Simulation summary

formula; space group; system; method; cell volume per atom [Å³/atom]; lab value
Rh6CuNiAl4; I4/mmm; +2.4% biaxial strain in the (001) plane; PET-OMat-S (machine-learned potential); 14; -
WMoAuAl5; Pmm2; -; r²SCAN-L; 15; -
AlNbRu2Co2; Imm2; -; PET-OMat-S (machine-learned potential); 14; -
SrO; Pm-3m; -; B1WC; 15; SrO (Fm-3m): volume = 17.19 Å³/atom (298 K, diffraction)
Ca2NiAu3Ga4; P-4m2; -; HSE06; 20; -
H4FeNBr3; P63; -; r2SCAN; 17; -
LaCoAs2; P4/nmm; -; MACE-MPA-0 (machine-learned potential); 20; -
Zn2VSe4; I-4; -; PBEsol; 23; -